K4BeAs2 (space group R-3m) was studied in r2SCAN with the gap of HSE06, with independent particles, where its largest principal static electronic refractive index n(0) equals 2.39 and its WDD single-effective-oscillator energy Eo equals 3.8 eV.

Within r2SCAN+U, Ca6YMn(BO3)6 (space group P-1) is found to have a bulk modulus B0 of 59 GPa.

Within phonons at Γ and the response to a field (r2SCAN+rVV10), Ga2GeTe (space group I-42d) (temperature: 600, bands: hse06, carriers: electrons, doping: 19) is found to have a total (electronic + ionic) dielectric constant passed to AMSET of 16.1 and an effective polar optical phonon energy of 23 meV.

PrGaTe2(11-2) surface (space group P21/m) was studied in r2SCAN+rVV10, where its surface energy γ equals 0.63 J/m².

monoclinic dibarium titanate was studied in r2SCAN+rVV10, where its bulk modulus B0 equals 72 GPa.

Experiment gives Mg0.25Zn0.75Te (alloy, F-43m) a band gap of 2.4 eV (UV-vis-NIR transmittance). Within DD-RSH-CAM with spin-orbit coupling, ordered Mg0.25Zn0.75Te (space group I-42m) is found to have a computed band gap of 2.67 eV.

CuAl2-type iron digermanide was studied in r2SCAN meta-GGA, where its rigidity modulus equals 88 GPa and its Young's modulus equals 212 GPa.

Within r2SCAN meta-GGA, HfZr5N5(201) surface (space group C2/m) is found to have a surface energy γ of 2.01 J/m².

Within HSEsol, Ca3PbSe4 (space group Pmmm) is found to have a ΔHf of -1.82 eV atom⁻¹.

Ti5O2 (space group C2/c) was studied in r2SCAN, intrinsic part, bands filled at 300 K, where its σSH (r2SCAN, spin ∥ spin current) equals 52 ħ/e S/cm and its spin Hall conductivity (r2SCAN) equals -82 ħ/e S/cm.

Within r2SCAN meta-GGA, NiAl2 (space group I4/mmm) is found to have a ΔHf of -0.48 eV atom⁻¹.

Within AMSET without the carriers' screening of phonons (r2SCAN's bands fitted to HSE06's, with spin-orbit coupling), Sr3P4 (space group Fdd2) is found to have a hole mobility at 600 K (AMSET) of 3 cm² V⁻¹ s⁻¹, a (S²σ)_max for hole doping (AMSET, T = 600 K) of 8.5 μW/(cm K²), an AMSET-predicted Seebeck coefficient α at nh = 10¹⁹ cm⁻³ and T = 600 K of 543 uV/K, a ZT_max (p-type, T = 600 K, κph assumed) of 0.44, an AMSET hole mobility along the second-best axis at 600 K of 3 cm² V⁻¹ s⁻¹ and a Fröhlich scattering rate for holes in the pristine material at 600 K of 269.6 per ps.

Within vdW-DF3-opt2, SrRuB (space group P4/nmm) is found to have a ΔHf of -0.26 eV atom⁻¹.

CaGeTe2 (space group R-3m) was studied in r2SCAN meta-GGA, where its rigidity modulus equals 30 GPa and its Young's modulus equals 74 GPa.

Within isotropic Eliashberg theory in r2SCAN, YB (space group R-3m) is found to have a superconducting critical temperature Tc (isotropic Migdal–Eliashberg, r2SCAN, with any spin–orbit coupling correction) of 4.2 K.

In experiments on MnGa2Se4 (I-4), the band gap is 2.67 eV (defective chalcopyrite, single crystal, 0 K, temperature-dependent optical absorption). Within HSE06 hybrid DFT, MnGa2Se4 (space group I-4) is found to have a computed minimum vertical gap between the valence and conduction bands of 2.76 eV and a computed energy gap including spin-orbit interaction of 2.70 eV.